{"formula": "cubic CaF2", "case": "-2.25% uniaxial deformation along [111]", "xc": "PBEsol", "remark": "without LO-TO splitting", "highest-frequency Γ mode without LO–TO splitting [cm-1]": 328, "expt.": "unstrained CaF2 (fluorite, Fm-3m): highest zone-centre phonon 323 cm⁻¹ (single crystal, 300 K, Raman spectroscopy)"}